| Formula | Space group | Case | Method | Remark | Highest optical phonon frequency at Γ [cm-1] | experimental value |
|---|---|---|---|---|---|---|
| InGa2Al2As5 | No. 119 | under uniaxial strain of -1.5% in the [110] direction | SevenNet-0 (machine-learned potential) | without LO-TO splitting | 328 | - |
| ScAlN2 | Cmmm | - | DFT-r2SCAN | without LO-TO splitting | 696 | - |
| CsBaHgSb | No. 216 | - | DFT-r2SCAN | without LO-TO splitting | 89 | - |
| hafnium titanate (HfTiO4) | No. 109 | under uniaxial strain of +1.2% in the [001] direction | DFT-r2SCAN | without LO-TO splitting | 812 | - |
| Ta2NbMoP4 | No. 156 | - | DFT-PBEsol | without LO-TO splitting | 425 | - |
| Pd4AuSn | No. 12 | under uniaxial strain of +1.5% in the [001] direction | DFT-PBEsol | without LO-TO splitting | 204 | - |
| HgAsOSe | No. 5 | - | DFT-PBEsol | without LO-TO splitting | 629 | - |
| lanthanum tantalate (LaTaO4) | No. 36 | - | DFT-PBEsol | without LO-TO splitting | 817 | LaTaO4 (P21/c): highest zone-centre phonon 832 cm⁻¹ (polycrystal, 97.5% dense, infrared reflectivity fit) |
| AuCuAl2Se4 | No. 82 | - | SevenNet-0 (machine-learned potential) | without LO-TO splitting | 333 | - |
| Sc2TiSe4 | No. 65 | - | PET-OMat-S (machine-learned potential) | without LO-TO splitting | 266 | - |
| LuAlCl6 | No. 5 | - | rVV10 | without LO-TO splitting | 340 | - |
| B2 NiMn | - | - | AM05 | without LO-TO splitting | 260 | - |
| MnPt5 | No. 65 | - | DFT-HSE06 | without LO-TO splitting | 220 | - |
| IrCu2 | No. 12 | - | DFT-PBEsol | without LO-TO splitting | 252 | - |
| Zr2CoSi2 | No. 12 | - | PET-MAD-S 1.6 (machine-learned potential) | without LO-TO splitting | 410 | - |
| TiNbVW | F-43m | at 1.5 GPa | DFT-r2SCAN | without LO-TO splitting | 240 | - |